formula, space group, case, experiment, theory, result
norsethite BaMgC2O6, R-3m, +0.75% (10-10) biaxial strain, -, DFT-r2SCAN, mean electron mass 0.92 electron masses
wurtzite CdTe, -, -, CdTe (F-43m): volume 34.01 Å³/atom (diffraction), DFT-PBE, volume 36 Å³ per atom